{"compound": "tetragonal ZrCo2P2", "space_group": "I4/mmm, tetragonal", "method": "PBEsol+SOC", "magnetic moment [μB per atom]": 0.2}
{"compound": "tetragonal UCo2Ge2", "space_group": "I4/mmm, tetragonal", "system": "+0.8% biaxial strain in the (001) plane", "method": "WC", "remark": "doubtful: the cells may be in different spin or electronic states, so their differences needn't come from the stated change", "magnetic moment [μB per atom]": 0.0}
{"compound": "monoclinic VAu4", "space_group": "C2/m, monoclinic", "system": "-2.4% biaxial strain in the (001) plane, other dimensions held", "method": "DFT-r2SCAN", "magnetic moment [μB per atom]": 0.0, "experiment": "unstrained VAu4 (I4/m): saturation moment per atom 0.2 μB (0 K, approximate value, ordered alloy)"}
{"compound": "murdochite-type Mg6MnO8", "system": "+1% uniaxial strain along [001], other dimensions held", "method": "DFT-HSE06", "magnetic moment [μB per atom]": 0.2}
{"compound": "cubic Mn3Ge", "space_group": "Pm-3m, cubic", "system": "+3% uniaxial strain along [001]", "method": "DFT-PBEsol", "magnetic moment [μB per atom]": 1.3, "experiment": "unstrained Mn3Ge (D0_22, I4/mmm): saturation moment per atom 0.23 μB (298 K, composition Mn3.4Ge)"}
{"compound": "trigonal VSn2Pt2S10", "space_group": "P-3m1, trigonal", "method": "rev-vdW-DF2", "magnetic moment [μB per atom]": 0.1}
{"compound": "tetragonal Ti3Co5Al2", "space_group": "P4/mmm, tetragonal", "system": "+1.2% biaxial strain in the (001) plane", "method": "DFT-r2SCAN", "remark": "doubtful", "magnetic moment [μB per atom]": 0.3}
{"compound": "rhombohedral CrP2Se6", "space_group": "R3, rhombohedral", "system": "+3% biaxial strain in the (0001) plane", "method": "r2SCAN+rVV10", "magnetic moment [μB per atom]": 0.2}
{"compound": "tetragonal Sr3ZrFe2O9", "space_group": "P4/mmm, tetragonal", "method": "DFT-PBEsol", "magnetic moment [μB per atom]": 0.4}
{"compound": "VNi3", "space_group": "P63/mmc", "system": "on the lattice of VCu3", "method": "OFR2", "magnetic moment [μB per atom]": 0.0}
{"compound": "monoclinic Mg2MnWO6", "space_group": "P21/c, monoclinic", "system": "spins alternating (001) planes", "method": "SCAN", "magnetic moment [μB per atom]": 0.0}
{"compound": "cubic TiCrIrZn", "space_group": "F-43m, cubic", "system": "-1% uniaxial strain along [001]", "method": "optB88-vdW", "magnetic moment [μB per atom]": 0.7}
{"compound": "orthorhombic Mn2CoSn3", "space_group": "Cmmm, orthorhombic", "method": "AM05", "magnetic moment [μB per atom]": 0.8}
{"compound": "triclinic AuFeClBr3", "space_group": "P1, triclinic", "method": "r2SCANh", "magnetic moment [μB per atom]": 0.0}
{"compound": "monoclinic Cu2CrSe4", "space_group": "C2, monoclinic", "method": "r2SCAN+rVV10", "magnetic moment [μB per atom]": 0.0}
{"compound": "RhNi6Cu5", "space_group": "Immm", "method": "DFT-PBEsol", "magnetic moment [μB per atom]": 0.2}
{"compound": "monoclinic Fe3Ir2Pt4Ni3", "space_group": "P2/m, monoclinic", "system": "on the lattice of Fe3Co2Pt4Ni3", "method": "EV93", "magnetic moment [μB per atom]": 1.2}
{"compound": "orthorhombic MnBAsO", "space_group": "Pmc21, orthorhombic", "system": "at 3 GPa", "method": "DFT-PBEsol", "magnetic moment [μB per atom]": 0.0}
{"compound": "orthorhombic TaTiMn4B2", "space_group": "Amm2, orthorhombic", "system": "+1.6% uniaxial strain along [100]", "method": "DFT-r2SCAN", "remark": "doubtful", "magnetic moment [μB per atom]": 1.1}
{"compound": "cubic HfMnIrRh", "space_group": "F-43m, cubic", "method": "LAK", "magnetic moment [μB per atom]": 1.3}
{"compound": "orthorhombic CuCo5", "space_group": "Cmmm, orthorhombic", "system": "+1.5% biaxial strain in the (100) plane", "method": "DFT-r2SCAN", "magnetic moment [μB per atom]": 1.5}
{"compound": "rhombohedral LiFeHfTiO6", "space_group": "R3, rhombohedral", "method": "PBEsol+SOC", "magnetic moment [μB per atom]": 0.5}
{"compound": "rhombohedral Mn6Te5S", "space_group": "R3, rhombohedral", "system": "-0.8% uniaxial strain along [11-20]", "method": "HISS", "magnetic moment [μB per atom]": 0.0}
{"compound": "Fe6GaCd", "space_group": "P4/mmm", "system": "on the lattice of Fe6GaIn", "method": "DFT-HSE06", "remark": "doubtful: it relaxed to a cell whose proportions differ from the given one's by over 8%", "magnetic moment [μB per atom]": 2.2}
{"compound": "rhombohedral SnB2VO6", "space_group": "R-3, rhombohedral", "method": "DFT-HSE06", "magnetic moment [μB per atom]": 0.1}
{"compound": "orthorhombic WIr2Co", "space_group": "Amm2, orthorhombic", "method": "DFT (LDA)", "magnetic moment [μB per atom]": 0.0}
{"compound": "Fe", "space_group": "Fm-3m", "system": "+0.5% uniaxial strain along [111]", "method": "DFT-PBEsol", "remark": "doubtful", "magnetic moment [μB per atom]": 0.4, "experiment": "unstrained Fe (Im-3m): saturation moment per atom 2.22 μB (magnetization)"}
{"compound": "tetragonal Hf2Pt2Co2ZnGa", "space_group": "P-4m2, tetragonal", "system": "+2.25% uniaxial strain along [110], other dimensions held", "method": "TM", "magnetic moment [μB per atom]": 0.4}
{"compound": "ilmenite nickel titanate", "system": "at 12 GPa", "method": "DFT (LDA)", "magnetic moment [μB per atom]": 0.4, "experiment": "NiTiO3 (R-3) at ambient pressure: saturation moment per atom 0.446 μB (in a saturating field, 1.5 K, pulsed-field magnetisation)"}
{"compound": "VMo3Se7Te", "space_group": "P3m1", "method": "rev-vdW-DF2", "magnetic moment [μB per atom]": 0.1}
{"compound": "orthorhombic Ba2CoAuN2", "space_group": "Pmmm, orthorhombic", "system": "on the lattice of Ba2CoCuN2", "method": "DFT-r2SCAN", "magnetic moment [μB per atom]": 0.0}
{"compound": "Co3Mo2Al", "space_group": "P4/mmm", "system": "on the lattice of Ti3Mo2Al", "method": "WC", "magnetic moment [μB per atom]": 0.8}